DFT results

Calculations on F6 Hg2 V1 (space group Imma) with r2SCAN+U yield a formation energy of -2.23 eV/atom. With GGA-PBE, we obtain for ilmenite-type silver bismuthate a formation energy of -0.56 eV/atom. With r2SCAN+rVV10, we obtain for NdTe3 (neodymium tritelluride) (space group Cmcm) (remark: 4f moments left out) a total magnetic moment per atom of 0.00 μB per atom. With HSE06 hybrid DFT, we obtain for TeO2 (space group P21/c) a calculated VBM–CBM gap of 3.34 eV. Experiment gives TeO2 (α, P41212) an optical gap of 3.75 eV. Calculations on Er2Pd5In (space group P4/mmm) with r2SCAN meta-GGA (remark: 4f moments left out) yield a total magnetic moment per atom of 0.00 μB per atom. Calculations on O3 Rb1 Sb1 (space group R-3) with optB86b-vdW yield a total magnetic moment per atom of 0.00 μB per atom. Calculations on MgSnN2 (space group Pmc21) with HSE06 hybrid DFT yield a calculated VBM–CBM gap of 2.13 eV. In experiments on MgSnN2 (alloy, Fm-3m), the band gap is 2.3 eV. With r2SCAN meta-GGA, we obtain for Al1 Ca1 La2 (space group Cmcm) a total magnetic moment per atom of 0.00 μB per atom. Calculations on Li3Mn2NiAs3 (space group P4/nmm) with PBE with spin-orbit coupling in second variation yield a PBE magnetic anisotropy constant K of 0.51 MJ/m³, a PBE magnetic anisotropy energy (MAE) per magnetic atom of 0.236 meV and a PBE orbital magnetic moment of the most magnetic atom of 0.023 Bohr magnetons. Calculations on Co1 Nb1 Si1 (space group Pnma) with r2SCAN meta-GGA yield a shear modulus of 140.9 GPa and a Young modulus of 352 GPa. Calculations on Al2 Na3 O12 P3 (space group Cc) with HSE06 hybrid DFT yield a calculated VBM–CBM gap of 7.10 eV. Calculations on Cl6 K2 V1 (space group I4/mmm) with r2SCAN+U (remark: the magnetic order is undecided) yield a total magnetic moment per atom of 0.11 μB per atom.